According to LAK, K$_{4}$PbI$_{6}$ in Pbam, orthorhombic (remark: doubtful: it includes the strain energy of another functional's geometry) has an E$_{f}$ of -1.57 eV atom⁻¹.

In the lab, WB2 (P6/mmm) shows a volume of 8.03 Å³/atom (diffraction). According to SevenNet-0 (machine-learned potential), WB$_{2}$ (tungsten diboride) in R$\bar{3}$m, rhombohedral has an average volume per atom of 9.3 Å3/atom.

According to GGA-PBE, Nb$_{2}$C (diniobium carbide) in P$\bar{3}$m1, trigonal (biaxially strained by -1% in the (0001) plane) (remark: without LO-TO splitting) has a top zone-centre optical mode of 618 1/cm.

According to MACE-MPA-0 (machine-learned potential), TaW in Cmmm, orthorhombic (ε_[001] = -1.5%, uniaxial) has a strain-induced change in total energy of 3.006 meV/atom and a uniaxial stress (+ tensile, − compressive) of -3.775 GPa.

According to TPSS, Al$_{2}$AsSb in P$\bar{4}$m2, tetragonal has a softest optical mode frequency at q = 0 (negative if unstable) of 78.58 1/cm.

According to GGA-PBE, InBSb2 in P-4m2 (+3% uniaxial strain along [001]) (remark: doubtful) has a density of states N(E) averaged over approximately E$_{F}$ ± 0.2 eV of 0.132 states/eV per atom.

According to TPSS, MgSiP$_{2}$O$_{8}$ in Amm2, orthorhombic (remark: doubtful: it includes the strain energy of another functional's geometry) has an E$_{f}$ of -2.30 eV atom⁻¹.

According to r²SCAN, C15 RbBi$_{2}$ (remark: doubtful) has a density of states N(E) averaged over approximately E$_{F}$ ± 0.2 eV of 0.646 states/eV per atom.

According to PET-OMAD-S (machine-learned potential), MgCdHgSe$_{3}$ in P3m1, trigonal has a compression modulus of 48 GPa.

At the GGA-PBEsol level, NbP (niobium phosphide) in I4$_{1}$md, tetragonal ((001) biaxial strain, ε$_{∥}$ = -3%, ε$_{⊥}$ = 0) shows a softest optical mode frequency at q = 0 (negative if unstable) of 194.9 1/cm.

At the GGA-PBE level, PtNiAlAs in Pmn2$_{1}$, orthorhombic shows a lattice parameter along the a axis of 3.703 angstrom, a unit cell dimension b of 5.554 angstrom, a unit cell dimension c of 5.914 angstrom, a theoretical density of 9.712 g/cm³ and an average nearest-neighbor distance ⟨d$_{NN}$⟩ of 2.464 angstrom.

At the GGA-PBE level, Zn2Sc2AlGaO8 in Pm (remark: doubtful: it includes the strain energy of another functional's geometry) shows an E$_{f}$ of -2.50 eV atom⁻¹.

At the vdW-DF level, Sr2Cu3O4Br2 in I4/mmm (+0.5% uniaxial strain along [001]) shows a density of states N(E) averaged over approximately E$_{F}$ ± 0.4 eV of 0.306 states/eV per atom and a maximum local spin moment of 0.000 μB.

According to GGA-PBEsol, TaSF$_{2}$ in P4/mmm, tetragonal has a calculated E$_{gap}$ of 0.00 eV.

At the GGA-PBEsol level, IrO2 in P42/mnm (-1.5% biaxial strain in the (001) plane) shows a softest optical mode frequency at q = 0 (negative if unstable) of 159.4 1/cm.

At the HSE06@PBE level, In$_{2}$GaAlS$_{5}$O in Cm, monoclinic shows a calculated E$_{gap}$ of 1.46 eV.

According to DFT-LDA, Mo3ReS8 in Pmm2, No. 25 (under biaxial strain of -1% in the (010) plane) has a density of states N(E) averaged over approximately E$_{F}$ ± 0.4 eV of 0.251 states/eV per atom.

At the GGA-PBEsol level, Sr$_{2}$ZrTiO$_{6}$ in P4mm, tetragonal shows an average volume per atom of 13.0 Å3/atom.

According to GGA-PBEsol, PbZrO$_{3}$ (lead zirconate) in Amm2, orthorhombic (+1.5% strain along [010], no Poisson relaxation) has a softest optical mode frequency at q = 0 (negative if unstable) of -71.14 1/cm.

In the lab, SiO2 (low quartz (α-quartz), P3121) shows a formation enthalpy of -910.9 kJ/mol (298 K). According to MACE-MPA-0+D3(BJ) (machine-learned potential), fluorite-type SiO2 in Fm-3m has an E$_{f}$ of -1.95 eV atom⁻¹.

At the GGA-PBEsol level, a two-dimensional structure of ZrTiSe$_{4}$ (biaxial strain ε$_{∥}$ = +2%) shows a mean normal membrane stress (tension positive) of 1.378 N/m.

At the r²SCAN level, a two-dimensional structure of SnS (tin monosulfide) (biaxial strain ε$_{∥}$ = -0.75%) (remark: doubtful: it relaxed to a cell whose proportions differ from the given one's by over 8%) shows an ionisation energy of 4.99 eV.

At the r²SCAN level, tetragonal calcium disilicide (in the unit cell of LaSi$_{2}$) shows a density of states N(E) averaged over approximately E$_{F}$ ± 0.2 eV of 0.259 states/eV per atom.

At the GGA-PBEsol level, Ir$_{2}$GeSi in Pmn2$_{1}$, orthorhombic (ε_[100] = -1%, uniaxial) shows an average volume per atom of 14.7 Å3/atom.

According to DFT-LDA, Cu3Au-type ScPt$_{3}$ has a density of states N(E) averaged over approximately E$_{F}$ ± 0.2 eV of 0.656 states/eV per atom, an average electron speed at the Fermi level of 4.057 10⁵ m/s, a Voigt–Reuss–Hill shear modulus of 116.7 GPa, a Young's modulus E in the Hill approximation of 302.4 GPa, a c$_{11}$ of 361.9 GPa and a c$_{12}$ of 190.2 GPa.

According to MACE-MPA-0 (machine-learned potential), CoMnP in P$\bar{6}$2m, hexagonal has a softest optical mode frequency at q = 0 (negative if unstable) of 130.7 1/cm.

At the PBE0 level, Sr$_{2}$NiTeO$_{6}$ in I4/m, tetragonal (remark: not the ground state) shows a total magnetic moment per atom of 0.20 Bohr magnetons per atom.

According to MACE-MPA-0 (machine-learned potential), SiGe7 in Pmm2 (+2.25% shear strain between [100] and [010]) has a strain-induced change in total energy of 1.101 meV/atom and a σ$_{shear}$ of 0.682 GPa.

At the HSEsol level, CuInSnO$_{4}$ in Pmc2$_{1}$, orthorhombic shows a calculated E$_{gap}$ of 0.00 eV.

At the revTPSS level, Ga2NP in P3m1 shows a density of states N(E) averaged over approximately E$_{F}$ ± 0.2 eV of 0.084 states/eV per atom.

According to GGA-PBEsol, GaInY$_{2}$N$_{4}$ in P2/m, monoclinic has a conduction-band effective mass of 0.20 m_e.

At the GGA-PBE level, TlInSSe in P4/mmm, tetragonal shows a density of states N(E) averaged over approximately E$_{F}$ ± 0.2 eV of 0.504 states/eV per atom and an average electron speed at the Fermi level of 7.144 10⁵ m/s.